With SevenNet-l3i5 (machine-learned potential), we obtain for Y2RuPt3Si4 (P-4m2) (remark: without LO-TO splitting) a highest-frequency Γ mode without LO–TO splitting of 397 1/cm. Calculations on ZrCu6Al (P4/mmm) with DFT-PBEsol yield a lowest zone-centre optic mode frequency (negative when imaginary) of 83.29 1/cm. In experiments on unstrained MnFe2Si (Fm-3m), the saturation moment per atom is 0.525 μB (magnetization). With DFT-HSE06, we obtain for Heusler MnFe2Si (+1.5% biaxial strain parallel to (001)) a magnetic moment of 1.89 μB per atom. When Nb (Im-3m) is measured, the volume is 18.56 Å³/atom (diffraction). With GFN1-xTB (tight binding), we obtain for Nb (Im-3m) a V/N of 19.1 A^3/atom. Calculations on BaMg2LaNi (P4/mmm) with PBEsol+SOC yield a density of states N(E) averaged over approximately E_F ± 0.2 eV of 0.641 states/eV per atom. Calculations on Cs2Li2RhO4 (Immm) (+1% biaxial strain parallel to (001)) with DFT-r2SCAN yield a magnetic moment of 0.11 μB per atom. Calculations on Hf3Cr2C2N3 (R3m) with SCAN+rVV10 yield a magnetic moment of 0.53 μB per atom. With DFT-r2SCAN, we obtain for BaTeCl (C2/m) a formation energy per atom of -2.15 eV/atom. With HSE06+D3(BJ), we obtain for TaPt3Se8 (C2/m) (+1.6% [001] uniaxial strain, lateral dimensions fixed) a computed energy gap of 0.00 eV. Calculations on In2CuSn (Fm-3m) (at 4 GPa) with DFT-PBEsol yield a density of states N(E) averaged over approximately E_F ± 0.2 eV of 0.513 states/eV per atom. In experiments on PuGe3 (AuCu3 type, Pm-3m), the density is 10.07 g/cm³ (X-ray). With DFT-PBEsol, we obtain for PuGe3 (P4/mmm) a crystallographic density D_x of 10.56 g cm⁻³, a nearest-neighbor distance averaged over all atoms of 2.944 Å, an a-axis lattice constant of 4.192 Å, a c of 4.134 Å and a mean distance between the germanium site and the 12 closest atoms of 2.951 Å. With PET-OMat-S (machine-learned potential), we obtain for TaMoSi2C4 (P3m1) a V/N of 12.0 A^3/atom. Calculations on Zr2C (P-3m1) (in the Ti2C lattice) with DFT-r2SCAN yield a bulk elastic modulus of 247 GPa. With HISS+SOC, we obtain for PbTaNO2 (P4mm) a computed E_g (direct) of 2.624 eV and a direction-averaged hole mass m_h (harmonic mean) of 0.324 m₀. Calculations on IrAsO4 (C2/c) with optB88-vdW (remark: doubtful: it includes the strain energy of another functional's geometry) yield a formation energy per atom of -1.03 eV/atom. Calculations on VMo3 (Fm-3m) (at 5 GPa) with revTPSS yield a V/N of 14.6 A^3/atom. Experiment gives AgAlSe2 (chalcopyrite, I-42d) a refractive index of 2.47. With SOGGA, we obtain for AgAlSe2 (Amm2) a spectral reflectance at 589 nm of 26.52 %, a n at 589 nm of 3.054, a k (589 nm) of 0.436, a n at 193 nm of 1.859 and a k (193 nm) of 2.050. With DFT-PBEsol, we obtain for Hg2Cd2SeTe3 (P3m1) a Hill shear modulus of 13.33 GPa, a Young's modulus (Voigt–Reuss–Hill average) of 36.24 GPa, an elastic modulus C11 of 61.48 GPa, an elastic modulus C12 of 36.36 GPa, an elastic modulus C13 of 29.30 GPa and an elastic modulus C33 of 72.98 GPa. With r²SCAN+rVV10, we obtain for PbGe3SSe3 (Cm) (-1.5% [010] uniaxial strain) a V/N of 24.0 A^3/atom. With DFT-r2SCAN, we obtain for K3Ba6Bi2SbO3 (C2/m) a direction-averaged hole mass m_h (harmonic mean) of 0.204 m₀. With CAM-B3LYP, we obtain for ordered CdSe0.2Te0.8 (I-4m2) a lowest zone-centre optic mode frequency (negative when imaginary) of 34.32 1/cm. With DFT-HSE06, we obtain for Hf2Nb3Te4 (Cm) ([001], [010] shear strain component = +2.4%) a density of states N(E) averaged over approximately E_F ± 0.2 eV of 0.316 states/eV per atom. With DFT-PBEsol, we obtain for Ge4SnSTe4 (R-3m) (at 1 GPa) a computed energy gap of 0.00 eV. With rev-vdW-DF2, we obtain for PbBi2S4 (R-3m) (-3% biaxial strain parallel to (0001)) a computed E_g (direct) of 0.832 eV.